According to DFT-PBEsol, YZrF6 [Fm-3m] (+1% uniaxial strain along [110]) has a lowest optical phonon frequency at Γ (imaginary shown as negative) of 58.77 cm-1.

At the DFT-r2SCAN level, Li$_{4}$Sr$_{3}$SnPbN$_{6}$ [Cm] (remark: doubtful) shows a harmonic average of the effective mass of holes over crystal directions of 0.683 m_e.

According to DFT-r2SCAN, AuCu$_{3}$Zn$_{4}$ [P4/mmm] (+4.5% shear strain between [100] and [001]) has a near-Fermi-level density of states (DOS, window half-width ≈ 0.2 eV) of 0.244 states/eV per atom, a strain energy of 7.403 meV per atom and a shear stress component of 3.782 GPa.

According to AM05, AgSnGaF$_{6}$ [P312] has a volume of 15.2 Å³/atom.

At the DFT-PBEsol level, Ba2CaRuO6 [I4/m] (remark: not the ground state) shows an a-axis length of 5.845 angstrom, a unit cell dimension c of 8.310 angstrom, a theoretical density of 5.986 g/cm3, an avg. NN distance r$_{NN}$ of 2.121 angstrom and an average distance d$_{avg}$ from Ba to the 12 nearest atoms of 2.935 angstrom.

According to DFT-HSE06, In$_{2}$Ga$_{3}$P$_{3}$As$_{2}$ [R3m] has a computed E$_{g}$ of 0.96 eV.

According to optB88-vdW, HfSnPt$_{2}$Se$_{8}$ [P2/m] has an E$_{form}$ of -0.59 eV atom⁻¹.

According to DFT-r2SCAN, ordered In$_{0.6}$Al$_{0.4}$P [I$\bar{4}$m2] has a computed lowest direct band-gap energy E$_{dir}$ of 1.659 eV. Experimentally, In0.6Al0.4P (alloy, P63mc) has a band gap of 2.23 eV (nanostructure, 300 K, photoluminescence).

At the MACE-MPA-0 (machine-learned potential) level, LaAu$_{2}$Cd$_{2}$ [Fmmm] shows a highest zone-center phonon frequency of the computed cell of 153.3 cm-1.

According to DFT-HSE06, La$_{2}$Pt [I4/mcm] has a volume of 29.7 Å³/atom.

At the DFT-r2SCAN level, CdBe$_{7}$S$_{5}$Se$_{3}$ [P3m1] (+1.5% biaxial strain in the (0001) plane) (remark: without LO-TO splitting) shows a highest optical phonon frequency at Γ of 632 cm-1.

At the optPBE-vdW level, HfZrSb [C2/c] shows an E$_{form}$ of -0.50 eV atom⁻¹.

At the PET-OMat-S (machine-learned potential) level, CaLaLuZn [I4/mmm] shows a volume of 31.1 Å³/atom.

According to DFT-r2SCAN, kesterite-type CZTS (+1.2% biaxial strain in the (001) plane) has an a-axis length of 5.479 angstrom, a unit cell dimension c of 10.66 angstrom, a theoretical density of 4.560 g/cm3, an avg. NN distance r$_{NN}$ of 2.330 angstrom, a d$_{min}$(Sn–first shell) of 2.444 angstrom and a distance from Sn to its farthest first-shell neighbor of 2.444 angstrom. In experiments on unstrained Cu2ZnSnS4 (kesterite, I-4), a = 5.434, c = 10.856 Å (single crystal, single-crystal XRD). In experiments on unstrained Cu2ZnSnS4 (tetragonal, I-4), the density is 4.49 g/cm³ (directly measured density).

According to DFT-PBEsol, vacancy-ordered double perovskite rubidium hexabromostannate (+2.25% biaxial strain in the (001) plane) has a computed E$_{g}$ of 1.12 eV.

According to r2SCAN+D3(BJ), SbB$_{3}$N$_{4}$ [P$\bar{4}$m2] has a volume of 8.1 Å³/atom.